DFT results

Crystal & Symmetry & System & Theory & Remark & Result & experimental value \\
\hline
IrNi2 & I4/mmm & Pt substituting for Ir, 11.1% Pt & HISS & - & DOS within ~0.4 eV of E$_F$ 0.765 states/eV per atom & - \\
NbW$_2$AlN$_4$ (11$\bar{2}$0) surface & P3m1 & 6.0 Å thick & DFT-r2SCAN & - & valence band maximum below the vacuum level 3.68 eV & - \\
NaYTl2Cl6 & R-3 & - & HISS & - & calculated band-gap energy 5.74 eV & - \\
zinc-blende BeSe & F-43m & C substituting for Be, 1 in 27 & DFT-HSE06 & doubtful: it includes the strain energy of another functional's geometry & substitution energy 7.08 eV & - \\
NbVMn$_2$ & - & (110) thin film, thickness ~10 Å, Re replacing the outermost Mn atoms & DFT-PBEsol & - & nearest-neighbor distance averaged over all atoms 2.525 Å; vertical distance between the top and bottom atoms 8.847 Å; nearest-neighbour distance from a substitution site to the rest of the slab 2.518 Å & - \\
scheelite strontium tungstate (101) surface & I4$_1$/a & 14.8 Å thick & r2SCAN+SOC & doubtful: it includes the strain energy of another functional's geometry & surface energy γ 0.66 J/m2 & - \\
Fe3Ge & Fm-3m & - & MS1 & - & DOS within ~0.4 eV of E$_F$ 0.855 states/eV per atom; spin polarization near the Fermi level -25.13 %; maximum local spin moment 2.454 μB & Fe3Ge (Pm-3m): ordered moment = 2.2 μB (for Fe, magnetization and Mossbauer spectroscopy) \\
Y$_5$AsSb$_4$ (100) surface & I4/mmm & 8.6 Å thick & DFT-HSE06 & doubtful: it includes the strain energy of another functional's geometry & surface energy γ 1.11 J/m2 & - \\
SbNbSe$_4$ & C2/m & freestanding sheet, 1-layer & DFT (LDA) & doubtful: it includes the strain energy of another functional's geometry & formation energy per atom -0.41 eV/atom & - \\
Al2MnWO8 & Cmmm & - & PET-OMat-S (machine-learned potential) & - & B$_0$ 192 GPa & - \\
ZrNi$_2$In$_5$ (100) surface & I4/mmm & 10.8 Å thick & DFT (LDA) & - & DOS within ~0.2 eV of E$_F$ 0.559 states/eV per atom & - \\
Ba3TiFe2O9 & P-3m1 & Ga substituting for Fe (site 3 of 3), 1 in 4 & DFT-PBEsol & - & substitution energy -0.47 eV & - \\
SrCaAg$_2$As$_2$ (11$\bar{2}$0) surface & P$\bar{3}$m1 & 8.9 Å thick & DFT-HSE06 & - & valence band maximum below the vacuum level 3.81 eV & - \\
Sr$_2$Ir$_4$SnSb$_3$ & P$\bar{4}$m2 & Sb$_\text{Ir}$[0] defect (site 3 of 3), 30-atom supercell & r2SCAN+SOC & - & DOS within ~0.4 eV of E$_F$ 0.505 states/eV per atom & - \\
NbCrTe5 & P21/m & - & DFT-PBEsol & - & formation energy per atom -0.28 eV/atom & - \\
FeAl$_6$ & Cmcm & Hf$_\text{Al}$ defect (site 2 of 3), 1 out of 24 & DFT-r2SCAN & - & substitution energy -0.24 eV & - \\